DFT results

MnFe2Pd4Ni5 (P4mm), -2.4% biaxial strain in the (110) plane; PBEsol (remark: doubtful); E_strained − E_unstrained: 16.86 meV per atom
SnGe2SeTe2 (P3m1), -0.75% biaxial strain in the (0001) plane; GLLB-SC; calculated Eg^dir: 0.599 eV
GeSi2 (Cm), -2% uniaxial strain along [100]; Tersoff (force field); E_strained − E_unstrained: 3.662 meV per atom; uniaxial stress (+ tensile, − compressive): -2.768 GPa
LaTiAl2O6 (Imm2); PBEsol; ΔHf: -3.10 eV per atom
MgCd2S3 (P6_3mc), +2% biaxial strain in the (10-10) plane, other dimensions held; r2SCAN; calculated E_gap: 1.97 eV
B2 RuAl (Pm-3m), +1% biaxial strain in the (111) plane; PBEsol; volume per atom: 13.4 Å^3/atom; vs measured: unstrained RuAl (Pm-3m): volume 13.39 Å³/atom (diffraction)
InHF2 (P4/mmm), on the lattice of ScHF2; PBE; effective mass of electrons: 0.30 m_0
CoNiSi4 (R-3m), -2% uniaxial strain along [11-20]; PBEsol; electronic density of states near the Fermi level (within about 0.4 eV): 0.199 states/eV per atom; E_strained − E_unstrained: 3.583 meV per atom; uniaxial stress (+ tensile, − compressive): -4.375 GPa
Mo2CoNiSi2 (R-3m); PET-OMat-S (machine-learned potential) (remark: without LO-TO splitting); ω_max(Γ): 289 cm⁻¹
InB2N2P (Amm2); LDA; calculated E_gap: 0.60 eV
Li2Sr6SbAsO12 (R-3), +0.8% biaxial strain in the (11-20) plane; r2SCAN+SOC; effective mass of electrons: 0.45 m_0
Al3NP2 (C222), -1% uniaxial strain along [100]; PBE+D3 (remark: doubtful: so small a gap may close between the k-points); calculated E_gap: 0.03 eV
GaSc4N5 (I4/m); PBEsol; total (electronic + ionic) dielectric constant: 64.7
CoCu5 (P-3m1); MACE-MPA-0 (machine-learned potential); C44: 42.90 GPa; Hill-averaged Poisson ratio: 0.331; longitudinal sound velocity vl (polycrystalline): 4.836 km/s; speed of sound (shear waves, polycrystal): 2.428 km/s; elastic-constant Debye temperature TD: 356.0 K
B2 TiCu (Pm-3m); r2SCAN (remark: doubtful); electronic density of states near the Fermi level (within about 0.2 eV): 0.519 states/eV per atom; spin polarisation near the Fermi level: -20.05 %
germanium dioxide (GeO2) (C2/c); GLLB-SC; effective mass of electrons: 0.51 m_0